crystal & space group & theory & volume per atom [A^3/atom] & lab value \\
\hline
triclinic C$_{3}$H$_{5}$N$_{9}$ & P$\bar{1}$ & rVV10 & 9.7 & volume = 9.92 Å³/atom (150 K, diffraction) \\